Calculated properties

Formula	Space group	Case	Theory	Remark	Result	experiment
Hf2N2O	C2/m	(100) surface, 11.1 Å film	DFT (r2SCAN)	-	E$_{vac}$ − E$_{CBM}$ 2.66 eV	-
intermetallic Ti$_{3}$In(001) surface	Pmmn	film thickness 10.5 Å	MS-PBEl	-	average DOS within approximately ±0.2 eV of the Fermi level 1.045 states/eV per atom	-
lead tin sulfide (Pb$_{4}$SnS$_{5}$)	I4/m	(110) surface, film thickness 13.1 Å	hybrid DFT (HSE06)	-	computed E$_{gap}$ 1.71 eV	bulk Pb0.8Sn0.2S (alloy, Pnma): band gap = 1.22 eV (295 K, diffuse reflectance)
intermetallic Ca$_{2}$Mg$_{3}$Y	P4/mmm	-	DFT (PBEsol)	-	atomic volume 28.9 Å3/atom	-
intermetallic ScZrIrAg	F$\bar{4}$3m	neutral zirconium-on-silver antisite ($\mathrm{Zr_{Ag}}$), 32-atom host supercell	r2SCAN+SOC	-	average DOS within approximately ±0.4 eV of the Fermi level 0.738 states/eV per atom	-
BaAu2SnSeS3	P1	-	evGW0@r2SCAN	-	computed E$_{gap}$ 2.20 eV	-
lanthanum silver copper germanide (LaAgCuGe$_{2}$)	I$\bar{4}$m2	(100) surface, film thickness 6.4 Å	DFT (r2SCAN)	-	workfunction 3.92 eV	-
intermetallic VMo$_{6}$	R$\bar{3}$m	-	HISS	-	computed E$_{gap}$ 0.00 eV	-
strontium gold germanide (SrAu$_{6}$Ge)	R$\bar{3}$m	(11$\bar{2}$0) surface, film thickness 17.1 Å	DFT (LDA)	doubtful: it includes the strain energy of another functional's geometry	E$_{surf}$ 1.22 J m-2	-
CePd2Si2	-	(100) film, about 8 Å thick, with La for the outermost Ce	hybrid DFT (HSE06)	-	net magnetization 0.11 Bohr magnetons per atom	-
strontium zirconium manganese oxide (Sr$_{2}$ZrMnO$_{6}$)	Fm$\bar{3}$m	-	DFT (r2SCAN)	not the ground state	ΔE$_{f}$ -3.12 eV per atom	-
intermetallic MgAuIn	F$\bar{4}$3m	silver atom occupying an indium lattice site ($\mathrm{Ag_{In}}$), 1 in every 16 substituted	DFT (r2SCAN)	-	lattice parameter a 6.448 Å; average nearest-neighbor distance at the 4-coordinate dopant site 2.826 Å; volume change per atom -0.304 %	-